First-principles data

We ran PET-OMat-S (machine-learned potential) on TaRuRhCo (space group Pmmm) (-1.5% uniaxial strain along [010]) and found that its frequency of the lowest Γ-point optical mode (negative values denote imaginary frequencies) is 128.9 cm^-1.
When K2Mg3Ga3 (space group R3m) is calculated with PET-MAD-S 1.6 (machine-learned potential), the V/N is 23.3 Å³/atom.
We ran PBEsol on SnGeSi (space group C2/m) and found that its DOS within ~0.2 eV of E_F is 0.087 states/eV per atom.
We ran B3LYP on HfSi6C7 (space group R3m) and found that its computed band gap E_g is 2.16 eV.
We ran WC on FeCoPtNi (space group Pmmm) and found that its net spin moment is 1.38 μB/atom. In the lab, Fe0.25Co0.25Ni0.25Pt0.25 (alloy, Fm-3m) shows a saturation moment per atom of 1.456 μB (50 K, isothermal magnetization curve).
We ran PET-MAD-S 1.6 (machine-learned potential) on defect chalcopyrite CdGa2S4 (space group I-4) (+1.5% uniaxial strain along [100]) and found that its V/N is 22.9 Å³/atom. In experiments on unstrained CdGa2S4 (I-4), the volume is 22.37 Å³/atom (diffraction).
We ran PBEsol on fcc hafnium metal and found that its DOS within ~0.2 eV of E_F is 1.425 states/eV per atom, its ⟨v_F⟩ is 4.782 10⁵ m/s, its Voigt–Reuss–Hill shear modulus is 47.50 GPa, its VRH-averaged elastic modulus E is 124.5 GPa, its elastic tensor component C11 is 148.0 GPa and its elastic tensor component C12 is 90.27 GPa. In experiments on Hf (P63/mmc), the Young's modulus is 137.29 GPa (298 K). In experiments on Hf (hcp, P63/mmc), the shear modulus is 55.8 GPa.
We ran MACE-MPA-0 (machine-learned potential) on Cd4GeSiO8 (space group P3m1) and found that its heat of formation is -1.69 eV/atom.
When NbTi3O8 (space group C2/m) is calculated with PBE, the net spin moment is 0.04 μB/atom.
We ran LDA on α-cristobalite GeO2 (space group P41212) and found that its V/N is 13.7 Å³/atom. As measured, GeO2 (P42/mnm) has a volume of 9.23 Å³/atom (diffraction).
We ran PBEsol on NaMg4Sc (space group F-43m) (+1.2% uniaxial strain along [111]) and found that its unit-cell parameter a is 8.422 Å, its ρ_calc is 1.836 g/cm^3, its mean distance to the closest neighbouring atom is 3.126 Å, its shortest Sc–neighbor distance in the first coordination shell is 3.475 Å, its maximum first-shell Sc–neighbour separation r_max is 3.679 Å and its mean transverse strain ε_trans is -0.174 %.
When an ultrathin sheet of nickelous chloride (NiCl2) is calculated with PBE, the net spin moment is 0.67 μB/atom.